{"formula": "HgGeN2", "sg": "P3m1, no. 156", "xc": "DFT-r2SCAN", "remark": "doubtful: it includes the strain energy of another functional's geometry", "ΔHf [eV per atom]": 0.63}
{"formula": "GeSb2Se4", "case": "ultrathin sheet", "xc": "rSCAN", "remark": "doubtful: it includes the strain energy of another functional's geometry", "ΔHf [eV per atom]": -0.21}
{"formula": "Rb2NaAuO", "sg": "P4/mmm, no. 123", "xc": "SevenNet-l3i5 (machine-learned potential)", "ΔHf [eV per atom]": -0.74}
{"formula": "BAlSb2", "sg": "P3m1, no. 156", "xc": "TPSS", "remark": "doubtful: it includes the strain energy of another functional's geometry", "ΔHf [eV per atom]": 0.34}
{"formula": "Cu3TeSe", "sg": "Pm", "case": "2 + 2 superlattice", "xc": "DFT-r2SCAN", "remark": "doubtful: it includes the strain energy of another functional's geometry", "ΔHf [eV per atom]": -0.09}
{"formula": "Ta3Nb3As2P4", "sg": "Pmm2, no. 25", "case": "2/2 superlattice", "xc": "DFT-PBE", "ΔHf [eV per atom]": -0.86}
{"formula": "Al2PBr", "sg": "Pmn2_1, no. 31", "xc": "PBE+D3", "remark": "doubtful: it includes the strain energy of another functional's geometry", "ΔHf [eV per atom]": -0.37}
{"formula": "MoSSe", "sg": "P-6m2, no. 187", "xc": "PBE+D3(BJ)", "ΔHf [eV per atom]": -0.83}
{"formula": "MgZnSe2", "sg": "Pmc2_1, no. 26", "case": "1/1 superlattice", "xc": "BLYP+D3", "ΔHf [eV per atom]": -1.14}
{"formula": "Fe2CoNi", "sg": "P4/mmm, no. 123", "xc": "MACE-MPA-0 (machine-learned potential)", "ΔHf [eV per atom]": 0.02}
{"formula": "CdSeO4", "sg": "Cmcm", "xc": "DFT (LDA)", "remark": "doubtful: it includes the strain energy of another functional's geometry", "ΔHf [eV per atom]": -1.07, "lab value": "CdSeO4 (phase not stated): formation enthalpy = -633 kJ/mol (single crystal, 298 K)"}
{"formula": "PbSnSSe", "sg": "R3m, no. 160", "xc": "PET-OMat-S (machine-learned potential)", "ΔHf [eV per atom]": -0.49}
{"formula": "Zn2AlInP2S2", "sg": "R3m, no. 160", "case": "1/1 superlattice", "xc": "SevenNet-l3i5 (machine-learned potential)", "ΔHf [eV per atom]": -0.59}
{"formula": "platinum dioxide", "case": "ultrathin sheet", "xc": "DFT-PBE", "remark": "doubtful: it includes the strain energy of another functional's geometry", "ΔHf [eV per atom]": -0.46}
{"formula": "Sc2Ag4MgAl", "sg": "P4/mmm", "case": "1 + 1 superlattice", "xc": "PET-OMAD-S (machine-learned potential)", "ΔHf [eV per atom]": -0.32}
{"formula": "NiPtPd2Si4", "sg": "Pm, no. 6", "case": "1/1 superlattice", "xc": "DFT-PBE", "ΔHf [eV per atom]": -0.55}
{"formula": "Mo2W2S4Se3Te", "sg": "Pm, no. 6", "case": "2/2 superlattice", "xc": "rev-vdW-DF2", "ΔHf [eV per atom]": -0.73}
{"formula": "cubic cesium cadmium bromide", "xc": "PBEsol+D3", "ΔHf [eV per atom]": -1.76, "lab value": "CsCdBr3 (P63/mmc): formation enthalpy = -743 kJ/mol, or -1.54 eV/atom (powder, 298.1 K, solution calorimetry)"}
{"formula": "SnPbCSi", "sg": "Pmm2", "case": "1 + 1 superlattice", "xc": "r2SCAN+D3(BJ)", "remark": "doubtful: it includes the strain energy of another functional's geometry", "ΔHf [eV per atom]": 0.87}
{"formula": "PdAuSn4Bi4", "sg": "P2221", "case": "2 + 2 superlattice", "xc": "MACE-MPA-0 (machine-learned potential)", "ΔHf [eV per atom]": -0.12}
{"formula": "Ta3Nb3Sb2", "sg": "R32, no. 155", "case": "1/1 superlattice", "xc": "DFT-PBE", "ΔHf [eV per atom]": -0.19}
{"formula": "MoVS4", "sg": "P-6m2, no. 187", "xc": "rev-vdW-DF2", "ΔHf [eV per atom]": -1.04}
{"formula": "Sb2Se2Te", "case": "ultrathin sheet", "xc": "DFT (LDA)", "ΔHf [eV per atom]": -0.16}
{"formula": "CsKSn2P2", "sg": "P3m1", "case": "1 + 1 superlattice", "xc": "LAK", "ΔHf [eV per atom]": -0.42}